Calculated properties

MS2 predicts that NbMn2 [P63/mmc] has a volume per atom of 13.5 A^3/atom.

GGA-PBEsol gives CaC2 [I4/mmm] a volume per atom of 15.4 A^3/atom. In experiments on CaC2 (P-1), the volume is 16.32 Å³/atom (diffraction).

PBEsol-1/2 predicts that Zn2Mo3O8 [P63mc] (on the r2SCAN+U structure) has a calculated band gap Eg of 1.85 eV. Experiment gives it a band gap of 1.9 eV.

MS2 gives NaIn(TeO3)2 [Pbca] a formation energy per atom of -1.38 eV per atom.